1. orthorhombic magnesium niobate in No. 60: AM05 calculated smallest direct gap 3.673 eV [experimental value: optical gap 4.2 eV (single crystal, 15 K, optical absorption edge)]
2. orthorhombic Zr$_{4}$CoCu in No. 65: HISS calculated band gap 0.0 eV